Simulation summary

- cubic boron arsenide: DFT (LDA) shear modulus (VRH average) 133.9 GPa, E_Hill 308.8 GPa, elastic tensor component C11 290.5 GPa, elastic tensor component C12 77.38 GPa, elastic tensor component C44 155.9 GPa [expt.: shear modulus 128 GPa (cubic), Young's modulus 388 GPa (cubic, single crystal), C11 285 GPa (cubic, single crystal, 298 K), C12 79.5 GPa (cubic, single crystal, 298 K), C44 149 GPa (zinc blende, single crystal, 300 K, picosecond ultrasonics with literature bulk modulus)]
- HgZnTe2 (P-4m2), under uniaxial strain of -1.5% in the [110] direction: DFT-PBEsol mean lateral strain ε_lat 0.601 %
- cubic NaTaO3 (Pm-3m), +3% biaxial strain in the (001) plane: DFT (LDA) (remark: without LO-TO splitting) highest Γ-point phonon frequency 612 cm⁻¹
- ilmenite LN: DFT-PBE (remark: without LO-TO splitting) highest Γ-point phonon frequency 763 cm⁻¹ [expt.: highest zone-centre phonon 738 cm⁻¹ (powder, Raman scattering)]
- strontium zirconium oxide (Imma): DFT-PBE energy relative to the Pm-3m phase -41.73 meV/atom
- aluminium tantalate (Cmmm): DFT-PBEsol mh* (harmonic average over directions) 1.640 m₀
- rock-salt silver(I) chloride, under biaxial strain of -3% in the (111) plane: DFT-PBEsol ε(0) 11.7 [expt.: unstrained AgCl (Fm-3m): static permittivity 9.55 (at 2 K)]
- PZT 50/50 (R3m): DFT-PBEsol mass density 8.103 g cm⁻³, average nearest-neighbour interatomic distance 2.054 Å, a 5.705 Å, cell parameter along the c axis 14.16 Å, shortest Pb–X distance (X any atom) 2.455 Å
- InGaSc2N4 (P3m1), P3m1 site ordering, fraction of unlike pairs = 40%: rSCAN (remark: doubtful: it includes the strain energy of another functional's geometry) energy relative to the P3m1 ordering with 20% unlike pairs 3.181 meV/atom
- TaNbO5 (P21/m), [010], [100] shear strain component = +1.12%: DFT-PBE theoretical band gap 2.28 eV
- NbAsBr (P3m1): r²SCAN+rVV10 mean density of states in a window of roughly ±0.2 eV centred on EF 0.656 states/eV per atom, average electron speed at the Fermi level 3.890 10⁵ m/s
- Eu2Au2Pb (P4/mbm): PBE+U magnetic moment per atom 2.88 μB per atom